Calculated properties

* Na₆PBi (P6̄m2, No. 187): PBEsol0 calculated minimum vertical band gap 0.979 eV
* Ga₃LuO₆ (R3, No. 146): WC (remark: doubtful: it includes the strain energy of another functional's geometry) formation energy from the elements -2.32 eV atom⁻¹
* AlCu (P4/mmm, No. 123): DFT-LDA mean atomic volume 12.6 Å³ per atom [experiment: AlCu (C2/m): volume = 14.03 Å³/atom (diffraction)]
* Cu₂ZnZrS₄ (I4̄2m, No. 121), uniaxial [001] strain of -1.5%: DFT (PBEsol) mean atomic volume 19.3 Å³ per atom
* ScInAl₂N₄ (I4̄, No. 82), ε_biax = +1% in the (001) plane: DFT (PBE) static dielectric constant ε0 11.2
* 3R-WS₂ (R3m, No. 160), ε_biax = -1% in the (101̄0) plane: SCAN calculated minimum vertical band gap 1.997 eV [experiment: unstrained WS2 (3R, R3m): smallest direct gap = 2.06 eV (77 K, A exciton transition energy, exciton binding not added)]
* Na₂Bi₂S₃Se (Imm2, No. 44), uniaxial [001] strain of -0.8%: DFT-LDA strain energy Es 0.441 meV/atom, stress along the uniaxial loading direction (positive for tension) -0.706 GPa
* NiAs-type MoN: r2SCAN+rVV10 D(E) averaged from about 0.2 eV below to about 0.2 eV above EF 0.445 states/eV per atom, mean magnitude of the group velocity on the Fermi surface 7.289 10⁵ m/s
* SnGeSSe₃ (P3m1, No. 156): r2SCAN+D3(BJ) a-axis length 3.669 Å, c-axis lattice parameter 12.23 Å, ρ 5.360 g/cm^3, average nearest-neighbor distance 2.592 Å, minimum first-shell coordination distance d_min of Sn 2.577 Å, maximum first-shell Sn–neighbour separation r_max 2.666 Å
* Gd2ZnIrO6 (P21/c): PBE+U formation energy from the elements -2.61 eV atom⁻¹
* HfTi3O8 (Cm), +1% biaxial strain in the (100) plane: DFT (PBEsol) electron band mass 0.66 m_0
* HfZr3O8 (C2/m), at 16 GPa: DFT (PBEsol) electron band mass 0.71 m_0